Computed values

Task: estimate the r2SCAN+rVV10 result for (NH4)2C4O4 (diammonium squarate) (C2/m).
Answer: volume 9.0 Å³ per atom
Experimentally, it has a volume of 9.35 Å³/atom (diffraction).

Q: What does r2SCAN give for Y3AgZn (Cmcm)?
A: The volume is 25.4 Å³ per atom.

Task: estimate the r2SCAN result for SrHfWO6 (P-31c).
Answer: volume 14.5 Å³ per atom

Q: What does r2SCAN+rVV10 give for CeYBr3 (C2/m)?
A: The volume is 31.4 Å³ per atom.